Simulation summary

HSE06 run on calcite-type FeBO3 finished: calculated minimum direct band gap = 3.67 eV, density = 4.25 g/cm^3, energy relative to competing phases = 2 meV per atom; vs observed: density = 4.28 g/cm³ (trigonal, 298 K, X-ray density)
HSE06 run on Sr4Zr4O11 (Pm) finished: calculated minimum direct band gap = 0.83 eV
HSE06 run on Mg2Ge3O8 (C2/m) finished: calculated minimum direct band gap = 5.55 eV, bandgap calculated with spin–orbit coupling (SOC) = 5.28 eV
HSE06 run on spinel ZnIn2O4 (Fd-3m) finished: calculated minimum direct band gap = 3.01 eV
HSE06 run on alpha-PbO (P4/nmm) finished: calculated minimum direct band gap = 3.25 eV, bandgap calculated with spin–orbit coupling (SOC) = 1.81 eV; vs observed: smallest direct gap = 2.84 eV (300 K, optical absorption), band gap = 1.94 eV (300 K, optical absorption)
HSE06 run on Tl3YS3 (P21/m) finished: calculated minimum direct band gap = 2.33 eV, bandgap calculated with spin–orbit coupling (SOC) = 1.77 eV, density = 6.25 g/cm^3, energy relative to competing phases = -18 meV per atom
HSE06 run on AlSb finished: calculated minimum direct band gap = 2.25 eV, bandgap calculated with spin–orbit coupling (SOC) = 1.55 eV, density = 4.20 g/cm^3, energy relative to competing phases = -289 meV per atom; vs observed: smallest direct gap = 2.2 eV (zincblende, 300 K), band gap = 1.58 eV (sphalerite, 300 K, indirect), density = 4.26 g/cm³ (cubic, 298 K)
r²SCAN+rVV10 run on AlGaSb2 (R3m) finished: calculated minimum direct band gap = 0.70 eV